First-principles data

[r2SCAN] monoclinic N2SSeSr5 (Cm): direction-averaged hole mass mh (harmonic mean) = 2.035 m₀, polycrystalline shear modulus in the Voigt-Reuss-Hill approximation = 24.35 GPa, Young's modulus E in the Hill approximation = 62.75 GPa, ΔH_mix relative to Sr5N2S2 (C2/m) and Sr5N2Se2 (C2/m) = 2.028 meV per atom, polycrystalline Poisson's ratio ν (Hill average) = 0.288, speed of sound (longitudinal, polycrystalline) = 4.469 km/s
[LDA] monoclinic Mo2Se3Te (P2/m), two-dimensional crystal, thickness 1 layer (remark: doubtful): EA = 4.25 eV
[PET-OMat-S (machine-learned potential)] Ti2TaNb8 (C2/m): heat of formation = 0.02 eV/atom
[HSE06] tetragonal AuCu (I41/amd): theoretical Eg = 0.00 eV
[HSE06] tetragonal Ag4Au4Pd (I4/mmm), (001) face, t_film = 8.0 Å: work function = 4.53 eV
[r2SCAN] Ti2RuNiGe2 (Pmn21), (100) surface, 5.7 Å film (remark: doubtful: the cells may differ in a second way, such as a distortion that only some of them made, so their differences needn't come from the stated change): electronic density of states near the Fermi level (within about 0.2 eV) = 0.534 states/eV per atom
[PBEsol] tetragonal PScSr (P4/nmm), (100) face, t_film = 4.2 Å: work function = 3.10 eV
[LDA] Ni6ZnGa8 (R-3), neutral Ga vacancy (6-fold site), 30-atom cell: electronic density of states near the Fermi level (within about 0.4 eV) = 0.428 states/eV per atom
[HSE06] triclinic Hg2In3Li3S7Se (P1): theoretical Eg = 2.29 eV
[PBEsol] V5Si3 (I4/mcm), (101) surface, 8.4 Å film: work function = 4.36 eV
[r2SCAN] orthorhombic HgLaPd2Zn (F222): electronic density of states near the Fermi level (within about 0.4 eV) = 0.492 states/eV per atom, polycrystalline shear modulus in the Voigt-Reuss-Hill approximation = 14.91 GPa, Young's modulus E in the Hill approximation = 42.41 GPa, ΔH_mix relative to LaPd2Zn2 (I4/mmm) and LaPd2Hg2 (I4/mmm) = 22.83 meV per atom, polycrystalline Poisson's ratio ν (Hill average) = 0.423, speed of sound (longitudinal, polycrystalline) = 3.364 km/s
[OFR2] trigonal AlCuTe2 (P3m1): theoretical Eg = 0.00 eV; vs experiment: AlCuTe2 (I-42d): band gap 2.06 eV
[r2SCAN] orthorhombic Br3CuK2 (Pnma), neutral potassium self-interstitial (K_i), 48-site supercell: largest atomic shift in the host crystal = 0.485 Å
[HSE06@PBE] ilmenite O3SnZn, (0001) face, t_film = 18.7 Å: theoretical Eg (direct) = 3.544 eV; vs experiment: bulk O3SnZn (R-3): optical gap 3.7 eV (at an unstated temperature, by optical absorption)
[PBEsol] Hg4S3Se (P3m1): theoretical E_LUMO − E_HOMO = 0.000 eV
[r2SCAN] tetragonal Mo2RhTi2 (I4/mmm), manganese incorporated on the molybdenum sublattice (MnMo), 1 of 10 replaced: lattice constant a = 3.102 Å, unit-cell edge length c = 15.67 Å, mean dopant–neighbour distance over the 8 closest atoms = 2.659 Å, per-atom volume change ΔV/V0 = -1.273 %
[r2SCAN+SOC] rhombohedral CuMg3Y2 (R-3m), scandium incorporated on the yttrium sublattice (ScY), 1 of 8 replaced: electronic density of states near the Fermi level (within about 0.4 eV) = 0.837 states/eV per atom
[PBEsol] In2Si2O7 (Fd-3m), Au substituting for Si, 1 in 8: theoretical E_LUMO − E_HOMO = 0.468 eV
[PBEsol] tetragonal Ga3NbTi4 (I4/mcm): bulk modulus K = 138 GPa
[HSE06] monoclinic BiNSr2Zn (P21/m): V/N = 26.0 Å^3/atom
[r2SCAN+rVV10] monoclinic CGe5Si2 (Cm), neutral lithium interstitial (Li_i), 32-site supercell: electronic density of states near the Fermi level (within about 0.4 eV) = 0.101 states/eV per atom
[HSE06] Ba2GeO2Te2 (P21/m), (010) surface, 12.8 Å film: EA = 3.34 eV
[SevenNet-0 (machine-learned potential)] orthorhombic Al3Ni5 (Cmmm): heat of formation = -0.59 eV/atom
[LDA] Ca3GaN (Pm-3m), O substituting for N, 1 in 7: substitutional energy = -3.93 eV
[PBEsol] Nb2Co, (101) film, about 10 Å thick, with Fe for the outermost Co: average nearest-neighbor distance = 2.488 Å, thickness d from the bottommost to the topmost atom = 8.083 Å, minimum distance d_min from a substitution site to any atom in the rest of the slab = 2.473 Å
[PBEsol+D3(BJ)] rhombohedral CaI2 (R-3m), two-dimensional crystal, 4L: EA = 2.93 eV
[PBEsol] tetragonal Pt4Ru5 (I4/mmm): V/N = 14.0 Å^3/atom
[r2SCAN+rVV10] MgPdGa (I4mm): electronic density of states near the Fermi level (within about 0.2 eV) = 0.270 states/eV per atom, Fermi velocity averaged over the Fermi surface = 8.929 10⁵ m/s
[r2SCAN] Ca2Pt3NiGe4 (C222), Pb substituting for Ge (site 2 of 3), 1 in 12: electronic density of states near the Fermi level (within about 0.4 eV) = 0.491 states/eV per atom
[r2SCAN] Mg2CdZn2Se5 (R3m): V/N = 25.3 Å^3/atom
[r2SCAN] Ti4CoAg (P4/mmm), neutral Ag vacancy, 24-atom cell, from the pure elements: formation energy = 1.51 eV
[r2SCAN] CaHI, strontium incorporated on the calcium sublattice (SrCa) in a sheet, x_Sr = 25%: EA = 2.53 eV